Task: estimate the DFT-PBE result for neutral Vac(P) (next to 3 Al and 1 Ga) in ordered In0.25Ga0.25Al0.5P (space group P3m1, trigonal) (32-atom cell) (remark: doubtful: the moment doesn't fit the electron count, so bands are partly filled on this k-mesh).
Answer: net spin magnetic moment per cell 0.667 μB and largest atomic spin magnetic moment 0.041 μB

Measurements on bulk ThOSe (P4/nmm) find a band gap of 1.65 eV (single crystal, single-crystal optical absorption).
Q: What does DFT-r2SCAN give for the (100) face of thorium oxyselenide (ThOSe) (space group P4/nmm, tetragonal) (8.0 Å film)?
A: The calculated VBM–CBM gap is 2.2 eV.